Calculated properties

Formula & Symmetry & Case & Theory & Remark & Result & measured \\
\hline
cubic rubidium copper hafnium selenide RbCu$_3$HfSe$_4$ & P$\bar{4}$3m & - & GGA-PBEsol & - & energy of formation -0.55 eV/atom & - \\
monoclinic Al$_2$B$_3$N$_2$P$_3$ & Cm & +3% [010] uniaxial strain & LDA & - & volume 11.9 Å³/atom & - \\
Ge3Sn & C2/m & - & PET-MAD-S 1.6 (machine-learned potential) & - & volume 26.2 Å³/atom & - \\
trigonal intermetallic Ni$_2$In$_3$ & P$\bar{3}$m1 & under an applied pressure of 9 GPa & LDA & - & density of states within about 0.2 eV of the Fermi level 0.299 states/eV per atom & - \\
cubic magnesium rhenium nitride Mg$_4$ReN$_4$ & P$\bar{4}$3m & +3% isotropic strain within the (001) plane & MACE-MPA-0 (machine-learned potential) & - & energy relative to the unstrained cell 13.11 meV/atom; mean in-plane stress, positive in tension 4.844 GPa & - \\
trigonal Sn$_3$C$_2$Ge & P3m1 & - & PET-MAD-S 1.6 (machine-learned potential) & - & lowest optical phonon at the zone centre (negative if imaginary) 54.51 cm⁻¹ & - \\
PbFI & - & nanosheet, isotropic in-plane strain of +1.5% & GGA-PBE & without LO-TO splitting & top optical phonon 310 cm-1 & - \\
orthorhombic intermetallic PdNi$_2$ & Immm & AFM, alternating (110) planes & GGA-PBEsol & doubtful & density of states within about 0.4 eV of the Fermi level 2.073 states/eV per atom & - \\
rhombohedral yttrium scandium gallium nitride Y$_2$Sc$_2$GaN$_5$ & R3m & - & GGA-PBE & - & energy of formation -1.38 eV/atom & - \\
trigonal MoReS$_3$Se & P3m1 & +3% isotropic strain within the (0001) plane & GGA-PBE & - & density of states within about 0.2 eV of the Fermi level 0.586 states/eV per atom & - \\
tetragonal intermetallic CoAl$_5$ & P4/mmm & - & EAM (force field) & without LO-TO splitting & top optical phonon 297 cm-1 & - \\
CuMgO2 & P2_1/m & - & r²SCAN & - & shortest distance from Cu to its first shell of neighbours 1.954 Å; longest distance from Cu to its first shell of neighbours 2.007 Å & - \\
monoclinic intermetallic Na$_3$Pb$_2$ & C2/m & +1.5% shear deformation between [001] and [010] & LDA & - & mean distance to the nearest neighbour 3.248 Å; shortest distance from Pb to its first shell of neighbours 3.234 Å; longest distance from Pb to its first shell of neighbours 3.543 Å & - \\
cubic BaTiO$_3$ & Pm$\bar{3}$m & - & GGA-PBEsol & - & volume 12.5 Å³/atom & volume = 12.87 Å³/atom (diffraction) \\
rhombohedral cesium lutetium fluoride CsLuF$_4$ & R$\bar{3}$m & in the RbLuF$_4$ lattice & r²SCAN & - & calculated band gap 7.05 eV & - \\
monoclinic hafnium tungsten titanium silicide HfWTi$_2$Si$_4$ & Pm & - & GGA-PBEsol & - & shortest distance from Hf to its first shell of neighbours 2.605 Å; longest distance from Hf to its first shell of neighbours 2.781 Å & - \\